Calculated properties

r²SCAN predicts that a sheet of AlInGa10Te10Se2 (remark: doubtful) has a CBM depth below vacuum of 3.83 eV.
LDA gives a (001) film of In (about 7 Å thick, with Ag for the outermost In) a DOS near EF (about ±0.2 eV) of 0.317 states/eV per atom.
r²SCAN gives a thin film exposing the (100) face of tin oxide (SnO₂) (about 11 Å thick, with S for the outermost O) a WF of 5.79 eV.
LDA predicts that ordered In₀.₇₅Al₀.₂₅P in P4̄m2 has a calculated largest spacing between adjacent energy levels near the Fermi level of 0.949 eV and a calculated E_gap (HOMO-LUMO) of 0.949 eV. As measured, In0.75Al0.25P (alloy, P63mc) has a band gap of 2.05 eV (nanostructure, 300 K, cathodoluminescence).